| formula | symmetry | system | method | remark | result | experiment |
|---|---|---|---|---|---|---|
| Ga₅AlN₆ | P31m | -2% uniaxial strain parallel to [11-20] | HSE06@PBE | - | calculated energy band gap 3.30 eV | - |
| YNi2Si2 | I4/mmm | - | DFT (PBE) | - | electronic density of states near the Fermi level (within about 0.2 eV) 0.635 states/eV per atom | - |
| Al₂NP | P-4m2 | - | DFT (PBE) | - | static dielectric constant 12.0 | - |
| NaLiGe₂Ta₂O₁₀ | C2 | at 2 GPa | DFT (PBEsol) | - | volume 12.2 Å^3/atom | - |
| cadmium difluoride (CdF₂) | - | sheet | PBE+D3 | - | ionization potential 8.83 eV | - |
| TiSnS₄ | - | sheet, in-plane εxx = εyy = +1.5% | DFT (PBE) | - | lowest q = 0 optical phonon frequency ν_opt (minus sign if imaginary) -133.5 cm-1 | - |
| manganese monoselenide (MnSe) | R-3m | ε_biax = +1% in the (11-20) plane | HSEsol | - | largest on-site spin moment 4.397 Bohr magnetons | - |
| GeSi₂O₆ | C222 | ε_biax = +1.6% in the (001) plane | DFT (PBE) | - | volume 15.1 Å^3/atom | - |
| Mn5Fe5Si2C2 | Cmcm | - | DFT (PBE) | - | cell length a 9.952 angstrom; unit-cell parameter b 7.856 angstrom; c-axis length 7.380 angstrom | - |
| SiGe | P-6m2 | ε_biax = +1.6% in the (10-10) plane | Tersoff (force field) | without LO-TO splitting | maximum zone-center phonon frequency (no LO-TO splitting) 498 cm-1 | Si0.5Ge0.5 (diamond-type random alloy, Fd-3m): highest zone-centre phonon = 490 cm⁻¹ (film, 300 K, Raman scattering) |
| Mg₅Zn₂O₇ | R-3m | - | SevenNet-l3i5 (machine-learned potential) | - | volume 9.8 Å^3/atom | - |
| YSc₂AlN₄ | Cccm | - | r2SCAN0 | doubtful: it includes the strain energy of another functional's geometry | energy relative to the I4/mmm ordering 31.18 meV per atom | - |
| titanium aluminium carbide 312 (Ti₃AlC₂) | P6₃/mmc | ε_biax = +1.5% in the (0001) plane | DFT (PBEsol) | - | electronic density of states near the Fermi level (within about 0.4 eV) 0.324 states/eV per atom; strain-induced change in total energy 6.974 meV per atom; average in-plane normal stress (+ tensile, − compressive) 5.906 GPa | - |
| NaMg₂Ta₃O₁₀ | P4/mmm | - | BLYP | doubtful: it includes the strain energy of another functional's geometry | ΔEf -2.74 eV per atom | - |
| PtPd₂NiSi₄ | Pm | +1.5% uniaxial strain parallel to [010] | DFT (PBEsol) | - | calculated energy band gap 0.00 eV | - |
| klockmannite cupric selenide | - | - | PET-OMAD-S (machine-learned potential) | doubtful: it includes the strain energy of another functional's geometry | ΔEf -0.10 eV per atom | formation enthalpy = -40 kJ/mol (hexagonal) |
| elemental sulfur (S) | Pm-3m | - | DFT (PBEsol) | - | electronic density of states near the Fermi level (within about 0.2 eV) 0.443 states/eV per atom | - |
| PdNiSi₂ | Pmn2₁ | - | SevenNet-0 (machine-learned potential) | doubtful: it relaxed to a cell whose proportions differ from the given one's by over 8% | lowest q = 0 optical phonon frequency ν_opt (minus sign if imaginary) 82.92 cm-1 | - |
| LiCuS | F-43m | at 12 GPa | r2SCAN+D3(BJ) | - | calculated Eg (direct) 1.978 eV | - |
| MgZnO₂ | Cm | - | r2SCAN meta-GGA | - | ΔEf -2.30 eV per atom | - |
| Ga4Sb3As | P-43m | - | revPBE | - | calculated energy band gap 0.00 eV | GaAs0.25Sb0.75 (alloy, F-43m): band gap = 0.68 eV (polycrystal, 300 K, optical) |
| AgCu5Sn6 | P-3m1 | - | DFT (PBEsol) | - | electronic density of states near the Fermi level (within about 0.4 eV) 0.326 states/eV per atom | - |
| CdZnI₄ | - | sheet | rev-vdW-DF2 | - | ionization potential 6.39 eV | - |
| RhCu | Pmma | +2.4% uniaxial strain parallel to [010] | PBE+D2 | - | magnetic moment 0.30 μB per atom | - |